DFT results

At the SCAN+rVV10 level, Cd$_{2}$HgMgTe$_{4}$ (P$\bar{4}$2m) shows a mean atomic volume of 34 Å3/atom. Measurements on OTi3 (P-31c) find a volume of 13.72 Å³/atom (diffraction). According to vdW-DF2, OTi$_{3}$ (R$\bar{3}$c) has a mean atomic volume of 14 Å3/atom. At the DFT-HSE06 level, Li2InAlSe4 (I-4) shows a mean atomic volume of 25 Å3/atom. Measurements on SiO2 (P41212) find a volume of 14.40 Å³/atom (338 K, diffraction). According to r2SCAN-L, alpha-cristobalite SiO2 (P41212) has a mean atomic volume of 14 Å3/atom.